Calculated properties

LuSb2O4Cl (P4/mmm) was studied in PBEsol (remark: without LO-TO splitting), where its highest phonon wavenumber at q = 0 (without LO–TO splitting) equals 557 cm⁻¹.
CsK5Bi2 (P3m1) was studied in r²SCAN (remark: without LO-TO splitting), where its highest phonon wavenumber at q = 0 (without LO–TO splitting) equals 120 cm⁻¹.
ScNi₄Cu (F4̄3m) was studied in r²SCAN (remark: without LO-TO splitting), where its highest phonon wavenumber at q = 0 (without LO–TO splitting) equals 395 cm⁻¹.
Within PBEsol, RaSr₂Se₃ (P3̄m1) (+1% isotropic strain within the (112̄0) plane) (remark: without LO-TO splitting) is found to have a highest phonon wavenumber at q = 0 (without LO–TO splitting) of 174 cm⁻¹.
Within PBEsol, yttrium hafnate (Y₂Hf₂O₇) (C2/m) (remark: without LO-TO splitting) is found to have a highest phonon wavenumber at q = 0 (without LO–TO splitting) of 859 cm⁻¹.
Within HSE06+D3, Rn (P6₃/mmc) (P = 3 GPa) (remark: without LO-TO splitting) is found to have a highest phonon wavenumber at q = 0 (without LO–TO splitting) of 64 cm⁻¹.
KCuSe (P6₃/mmc) was studied in r²SCAN (remark: without LO-TO splitting), where its highest phonon wavenumber at q = 0 (without LO–TO splitting) equals 188 cm⁻¹.
Within r²SCAN, AlBN₂ (Pmn2₁) (-1.5% isotropic strain within the (001) plane) (remark: without LO-TO splitting) is found to have a highest phonon wavenumber at q = 0 (without LO–TO splitting) of 1038 cm⁻¹.
Within LDA, RhIn₂ (Fm3̄m) (same cell size and shape as AuIn₂) (remark: without LO-TO splitting) is found to have a highest phonon wavenumber at q = 0 (without LO–TO splitting) of 125 cm⁻¹.
Within HISS, B1 cadmium monoxide (+1.6% isotropic strain within the (001) plane) (remark: without LO-TO splitting) is found to have a highest phonon wavenumber at q = 0 (without LO–TO splitting) of 309 cm⁻¹. As measured, unstrained CdO (rocksalt, Fm-3m) has a highest zone-centre phonon of 262 cm⁻¹ (infrared measurements).
Within SG4, Pt2SSe (P-4m2) (-2% uniaxial strain along [110]) (remark: without LO-TO splitting) is found to have a highest phonon wavenumber at q = 0 (without LO–TO splitting) of 434 cm⁻¹.
Within PBEsol, TiTaNbIr (F4̄3m) (-0.5% isotropic strain within the (001) plane) (remark: without LO-TO splitting) is found to have a highest phonon wavenumber at q = 0 (without LO–TO splitting) of 265 cm⁻¹.
Within PBEsol, CaMgAu₂Ga (I4̄m2) (remark: without LO-TO splitting) is found to have a highest phonon wavenumber at q = 0 (without LO–TO splitting) of 263 cm⁻¹.
Within PET-MAD-S 1.6 (machine-learned potential), ordered Ba₀.₅Sr₀.₅AgP (P3̄m1) (-2.4% isotropic strain within the (0001) plane) (remark: without LO-TO splitting) is found to have a highest phonon wavenumber at q = 0 (without LO–TO splitting) of 252 cm⁻¹.
SnFCl (P4/nmm) was studied in PBEsol (remark: without LO-TO splitting), where its highest phonon wavenumber at q = 0 (without LO–TO splitting) equals 282 cm⁻¹.
Within PBEsol, KAg₂InCl₆ (R3̄) (remark: without LO-TO splitting) is found to have a highest phonon wavenumber at q = 0 (without LO–TO splitting) of 258 cm⁻¹.
Within LDA, ordered Al₀.₂₅In₀.₂₅Ga₀.₅As₀.₇₅Sb₀.₂₅ (Amm2) (remark: without LO-TO splitting) is found to have a highest phonon wavenumber at q = 0 (without LO–TO splitting) of 329 cm⁻¹.
molybdenum triboride (MoB₃) (R3̄m) (+0.8% isotropic strain within the (0001) plane) was studied in PBEsol (remark: without LO-TO splitting), where its highest phonon wavenumber at q = 0 (without LO–TO splitting) equals 939 cm⁻¹.
Within PBEsol, K3Na6As2P (Immm) (+3% biaxial strain in the (010) plane) (remark: without LO-TO splitting) is found to have a highest phonon wavenumber at q = 0 (without LO–TO splitting) of 201 cm⁻¹.
NbPd₂Pt (P4/mmm) was studied in HISS (remark: without LO-TO splitting), where its highest phonon wavenumber at q = 0 (without LO–TO splitting) equals 212 cm⁻¹.
Within HSE06, TaNb3Au2 (Amm2) (remark: without LO-TO splitting) is found to have a highest phonon wavenumber at q = 0 (without LO–TO splitting) of 259 cm⁻¹.
ordered Hg₀.₄Zn₀.₆S₀.₄Te₀.₆ (R3m) was studied in PET-OMAD-S (machine-learned potential) (remark: without LO-TO splitting), where its highest phonon wavenumber at q = 0 (without LO–TO splitting) equals 306 cm⁻¹.
Within PBEsol, orthorhombic bismuth metasilicate (Cmc2₁) (remark: without LO-TO splitting) is found to have a highest phonon wavenumber at q = 0 (without LO–TO splitting) of 1004 cm⁻¹.
Within r2SCAN+D3(BJ), 3R-NbSe2 (R3m) (remark: without LO-TO splitting) is found to have a highest phonon wavenumber at q = 0 (without LO–TO splitting) of 284 cm⁻¹.